We ran r2SCAN on tetragonal intermetallic ThPb in P4/mmm and found that its ΔHf is -0.4 eV atom⁻¹.
When tetragonal Ba3 Fe2 O5 Te1 in P4/mmm is calculated with r2SCAN, the ΔHf is -2.3 eV atom⁻¹.
When trigonal intermetallic Pt2Al3 in P-3m1 is calculated with r2SCAN, the ΔHf is -1.1 eV atom⁻¹. When it is measured, the formation enthalpy is -475 kJ/mol, or -0.9846 eV/atom (quoted from the de Boer and Pretorius compilations).
When α-strontium orthophosphate is calculated with PBE, the ΔHf is -2.9 eV atom⁻¹. Experimentally, Sr3(PO4)2 (R-3m) has a formation enthalpy of -4129 kJ/mol, or -3.292 eV/atom (298 K).
We ran r2SCAN+U on tetragonal BaCaCo2O5 (barium calcium cobalt oxide) in P4mm and found that its ΔHf is -2.0 eV atom⁻¹.
When orthorhombic HgSnF8 (mercury tin fluoride) in Cmmm is calculated with optB86b-vdW, the ΔHf is -1.7 eV atom⁻¹.
We ran HSEsol on tetragonal RaBaCd4As4 (radium barium cadmium arsenide) in P4/mmm and found that its ΔHf is -0.7 eV atom⁻¹.
When hexagonal Cr3Re2C3 (chromium rhenium carbide) in P-6m2 is calculated with r2SCAN, the ΔHf is 0.1 eV atom⁻¹.
We ran r2SCAN on tetragonal intermetallic PdCu3Au2 in P4/nmm and found that its ΔHf is -0.1 eV atom⁻¹.
When RbF3 in Pa-3 (no spin) is calculated with r2SCAN, the ΔHf is -1.6 eV atom⁻¹.
When monoclinic Ti3MoAs2 (titanium molybdenum arsenide) in P2_1/m is calculated with r2SCAN, the ΔHf is -0.8 eV atom⁻¹.
We ran PBE on cubic TiB12 (titanium boride) in Fm-3m and found that its ΔHf is -0.1 eV atom⁻¹.
We ran r2SCAN on tetragonal Cr1 Na1 O1 S1 in I4_1md and found that its ΔHf is -1.6 eV atom⁻¹.
We ran r2SCAN on rhombohedral B1 K3 S3 in R3m and found that its ΔHf is -1.1 eV atom⁻¹.
When monoclinic Mn2F5 (manganese fluoride) in C2/c is calculated with PBE+U, the ΔHf is -2.8 eV atom⁻¹.
We ran r2SCAN on tetragonal intermetallic Zr6Co2Cu in I4/mcm (spin-unpolarized) and found that its ΔHf is -0.1 eV atom⁻¹.
We ran r2SCAN+rVV10 on orthorhombic As4 Ge1 Rb2 Zn3 in C222 and found that its ΔHf is -0.4 eV atom⁻¹.
We ran r2SCANh on tetragonal intermetallic CsAuHg in P4/nmm and found that its ΔHf is -0.3 eV atom⁻¹.
When orthorhombic Ba2ReO5 (barium rhenium oxide) in Cmcm (spin-unpolarized) is calculated with PBE, the ΔHf is -2.3 eV atom⁻¹.
We ran r2SCAN on U2GeO2 in P-3m1 and found that its ΔHf is -2.3 eV atom⁻¹.
When Ca2MnTaO6 in P21/m is calculated with r2SCAN, the ΔHf is -3.0 eV atom⁻¹.
When AgNiF4 in P2/c is calculated with r2SCAN+U, the ΔHf is -1.8 eV atom⁻¹.
We ran r2SCAN on CaTa2NbO6 in Immm and found that its ΔHf is -2.9 eV atom⁻¹.
When SiSe2 in Ibam is calculated with r2SCAN, the ΔHf is -0.5 eV atom⁻¹. Measurements on it find a formation enthalpy of -180 kJ/mol (298 K, thermochemical tables).